Q: What does r2SCAN+rVV10 give for Ca3Ag2Zn2P4 in P-3m1?
A: The atomic volume is 20 A^3/atom.

Q: What does DFT-r2SCAN give for the Ca-Ni-Al compound CaNiAl₄ in #63?
A: The atomic volume is 17 A^3/atom.

Task: estimate the r2SCAN+rVV10 result for CdAsP in I212121.
Answer: atomic volume 23 A^3/atom

Q: What does DFT-r2SCAN give for Hf₄CoN₂ (hafnium cobalt nitride) in #63?
A: The atomic volume is 14 A^3/atom.

Task: estimate the DFT-r2SCAN result for ErAlGeO₅ in #55.
Answer: atomic volume 10 A^3/atom

Q: What does DFT-HSE06 give for KDyZnO₃ (potassium dysprosium zinc oxide) in #63?
A: The atomic volume is 16 A^3/atom.

Task: estimate the DFT-r2SCAN result for Y3ScO in Pm-3m.
Answer: atomic volume 23 A^3/atom

Task: estimate the r2SCANh result for VBe₁₅Si₁₆As₃₂ in #82.
Answer: atomic volume 19 A^3/atom

Q: What does r2SCAN+rVV10 give for Ga₃₂P₃₂O in #8 (no spin)?
A: The atomic volume is 20 A^3/atom.

Task: estimate the r2SCAN+rVV10 result for Ba₄As₃ (barium arsenide) in #220.
Answer: atomic volume 35 A^3/atom

Task: estimate the r2SCAN+rVV10 result for Y4N3 in R-3m.
Answer: atomic volume 17 A^3/atom

Task: estimate the DFT-r2SCAN result for Ba3LaO4 in C2/m.
Answer: atomic volume 20 A^3/atom

Q: What does r2SCAN+rVV10 give for the Ta-W compound Ta₈W in #139?
A: The atomic volume is 18 A^3/atom.

Task: estimate the DFT-r2SCAN result for Ag₂CdSiTe₂Se₂ in #5.
Answer: atomic volume 29 A^3/atom

Q: What does HSEsol give for BeSnSb₂ (beryllium tin antimonide) in #122?
A: The atomic volume is 27 A^3/atom.

Task: estimate the DFT-r2SCAN result for CuPt-type In₀.₅Ga₀.₅P.
Answer: atomic volume 23 A^3/atom

Task: estimate the r2SCAN+rVV10 result for Pd₅Se₄ (palladium selenide) in #14.
Answer: atomic volume 19 A^3/atom

Task: estimate the r2SCAN+rVV10 result for BiScSe₃ (bismuth scandium selenide) in #11.
Answer: atomic volume 27 A^3/atom

Q: What does DFT-r2SCAN give for Cs24Pr8BiSb15O48 in P3m1?
A: The atomic volume is 23 A^3/atom.

Q: What does DFT-r2SCAN give for KLiS₂O₇ in #2?
A: The atomic volume is 13 A^3/atom.

Q: What does DFT-r2SCAN give for the Mg-Rh-Ga compound Mg₃Rh₃Ga in #107?
A: The atomic volume is 15 A^3/atom.

Task: estimate the DFT-r2SCAN result for Ag₁₆Mg₇Ga₈SnF₅₆ in #12.
Answer: atomic volume 13 A^3/atom

Task: estimate the DFT-r2SCAN result for the Ti-Al compound Ti₃Al₅ in #47.
Answer: atomic volume 16 A^3/atom

Task: estimate the DFT-r2SCAN result for SrLaMnNbO₆ in #7.
Answer: atomic volume 13 A^3/atom

Q: What does DFT-r2SCAN give for Rb5YO4 in Pbca?
A: The atomic volume is 25 A^3/atom.

Q: What does r2SCAN+rVV10 give for Fe₂(CH₄N₂S)₂(NO)₄(S₂O₃) in #2?
A: The atomic volume is 12 A^3/atom.
Measurements on Fe2(CH4N2S)2(NO)4(S2O3) (P-1) find a volume of 12.80 Å³/atom (100 K, diffraction).

Task: estimate the r2SCAN+U result for NaFeW₂O₈ (sodium iron tungsten oxide) in #13.
Answer: atomic volume 12 A^3/atom

Q: What does DFT-r2SCAN give for CrMn8Ni9Al18 in C2/m?
A: The atomic volume is 13 A^3/atom.

Task: estimate the DFT-r2SCAN result for the Y-Mn-Co compound Y₂MnCo₂ in #71.
Answer: atomic volume 19 A^3/atom

Q: What does DFT-r2SCAN give for La2Cu5Ga3 in Ibam?
A: The atomic volume is 18 A^3/atom.

Q: What does r2SCAN+rVV10 give for the Ni-Pt compound Ni₅Pt₄ in #139?
A: The atomic volume is 13 A^3/atom.

Q: What does r2SCAN+rVV10 give for CsRu₂S₂ (cesium ruthenium sulfide) in #139?
A: The atomic volume is 21 A^3/atom.